{"compound": "monoclinic C14H24N2NiO15P4", "space_group": "No. 15", "system": "pressure: 0.5 GPa", "method": "r2SCAN+rVV10", "net magnetic moment μ [Bohr magnetons per atom]": 0.03}
{"compound": "CH7N7O4", "space_group": "Pc", "method": "HSE06+D3", "lattice parameter along the a axis [Å]": 3.481, "b [Å]": 7.278, "lattice constant c [Å]": 13.75, "ρ_calc [g/cm³]": 1.731, "mean NN distance [Å]": 1.114, "∠(a, c) of the conventional cell [degrees]": 94.19, "measured": "a = 3.599 Å (single crystal, 293 K, single-crystal X-ray diffraction, on the paper's own axes)"}
{"compound": "hexagonal ZnTe", "space_group": "No. 181", "system": "pressure: 2 GPa", "method": "TASK", "reciprocal of the direction-averaged inverse hole effective mass [m_e]": 0.320, "measured": "ZnTe (zincblende, F-43m) at ambient pressure: hole mass = 0.6 m_e"}
{"compound": "tetragonal Ga2Y2Ge2N", "space_group": "No. 139", "system": "pressure: 5 GPa", "method": "PET-OMat-S (machine-learned potential)", "atomic volume [A^3/atom]": 17.9}